Simulation summary

Compound & Space group & Case & experiment & Functional & Remark & Result \\
\hline
Pd₃₂Fe₃₁Mo & I4/mmm & - & - & r²SCAN & - & density 9.88 g/cm³; energy above competing phases 19 meV/atom; cohesive energy 4.50 eV/atom; states at Fermi level 0.60 per eV per atom \\
UPtAl & P-62m & - & - & r²SCAN & - & surface energy of the lowest termination of the easiest face 1.52 J/m² \\
MgY₂Ge₂ & P4/mbm & (221) slab & - & r²SCAN & - & work function 3.6 eV \\
Hf₂N₂S & Immm & - & - & r²SCAN & - & density 8.36 g/cm³; energy above competing phases 44 meV/atom; cohesive energy 7.00 eV/atom \\
Mo₂Ba₃O₈ & C2 & - & - & r2SCAN+U & - & energy of formation -2.6 eV/atom \\
SnTi₃Nd₄O₁₄ & R-3m & - & - & r²SCAN & - & energy of formation -3.4 eV/atom \\
In5SnSb3Te & P1 & - & - & r2SCAN+rVV10 & - & net moment 0.0 μB/atom \\
hexagonal WC & P-6m2 & dilute Ga impurity & - & r²SCAN & - & heat of solution of Ga on C's site 5.43 eV; heat of solution of Ga on C's site at saturation 5.54 eV; change of volume by one atom of Ga on C's site 11.1 Å³ \\
Al₈CuSi₇O₂₈ & P1 & - & - & r²SCAN & the magnetic order is undecided & net moment 0.1 μB/atom \\
In₆Ni₄Y & I-42m & (213) slab, treated as non-magnetic & - & r²SCAN & - & surface energy 1.3 J/m2 \\
V₂₄Bi₇SbO₇₂ & C2 & - & - & HSE06 & - & calculated band gap with spin-orbit coupling 3.47 eV \\
wolframite-type WMnO₄ & - & - & bulk modulus = 131 GPa (single crystal, high-pressure single-crystal diffraction of Macavei and Schulz) & r²SCAN & - & bulk modulus 139 GPa \\
Fe₃MnTi₂ & P6₃/mmc & (21-30) slab & - & r²SCAN & - & work function 3.8 eV \\
Sc₂Se₃ & Fddd & interstitial Be (Beᵢ) & - & the study of a defect (r2SCAN, against HSE06's band edges) & - & defect's formation energy in mid-gap, under the growth that favours it -0.02 eV; interstitial's formation energy in mid-gap, from its element -0.04 eV \\
one-dimensional long-period superstructure Cu₃Pd & P4/mmm & (001) slab & - & r²SCAN & - & surface energy 1.8 J/m2 \\
V₈BaO₂₁ & P-1 & Ru replacing vanadium (Ru_V) & - & the study of a defect (r2SCAN, along one configuration coordinate) & - & width of the defect's emission band at half its height, at 300 K 0.55 eV; defect's Huang-Rhys factor 8.3 \\
ReFeCaNaO₆ & P2₁ & - & - & r²SCAN & - & bulk modulus 152 GPa \\
α-MgSO₄ & - & - & - & HSEsol & - & calculated band gap 7.9 eV \\
Ti4N5 & I4/m & - & - & r2SCAN+rVV10 & - & bulk modulus 250 GPa \\
AuNb & P4/nmm & - & - & r²SCAN & the magnetic order is undecided & largest atomic moment 0.40 μB; magnetisation 0.00 T; size of the spin polarisation at Fermi level 0.00 %; lead of parallel spins over the best other order -4 meV per magnetic atom \\
NaGeSbTe3 & P3m1 & neutral Te vacancy, Te-rich & - & r2SCAN+rVV10 & - & defect formation energy 1.8 eV \\
Ir₂W & Cmcm & - & - & r²SCAN & - & density 21.50 g/cm³; energy above competing phases 60 meV/atom; cohesive energy 7.71 eV/atom; states at Fermi level 0.54 per eV per atom \\
Zn₅Te₄Se & I-4 & - & - & r2SCAN+rVV10 & - & energy of formation -0.6 eV/atom \\
SnZnCu₂Te₂Se₂ & C2 & carriers: holes & - & HSE06 & - & hole mass in HSE06, in the lightest direction 0.20 mₑ; hole mass in HSE06, in the heaviest direction 0.95 mₑ; assured density-of-states mass of the holes in HSE06 0.38 mₑ; complexity factor of the holes in HSE06 1.0; assured complexity factor of the holes in HSE06 1.0; least vertical distance from the holes' band to the next, near its edge, in HSE06 0.05 eV \\
GaNiZr & P-62m & - & - & r2SCAN+rVV10 & - & bulk modulus 158 GPa \\
BeCu₂SiTe₄ & I-42m & - & - & HSE06 with spin-orbit coupling & - & excess of the least direct gap over the band gap by HSE06 with spin-orbit coupling 0.23 eV; narrowing of HSE06's band gap by spin-orbit coupling 0.22 eV \\
La3CoGe3 & C2/m & - & - & GGA-PBEsol & - & energy of formation -0.7 eV/atom \\
Ti₂Ca₃O₇ & Cmc2₁ & Mn replacing Ti (MnTi) & - & r2SCAN, against HSE06's band edges & - & defect's donor level, below the conduction-band bottom 3.28 eV; defect's acceptor level, above the valence-band top 3.17 eV; defect's deepest level, from the nearer band edge 0.89 eV \\
NbLaN₂ & Pnma & (001) slab & - & r²SCAN & - & surface energy 1.5 J/m2 \\
W₄Ta & I4/m & - & - & RPBE & −1.35 eV on another face & adsorption energy of OH by RPBE -1.043 eV \\
VMnSb2 & P-3m1 & - & - & r²SCAN & with most of the surface rearranged & mean surface energy of the equilibrium shape 0.69 J/m²; share of the equilibrium shape on its main form of face 89 %; flatness of the equilibrium shape 1; elongation of the equilibrium shape 1.251; sphericity of the equilibrium shape 0.84; formation energy of a 5 nm particle -0.081 eV per atom \\
Cr₂NiS₄ & C2/m & - & - & r²SCAN & - & energy of formation -0.9 eV/atom \\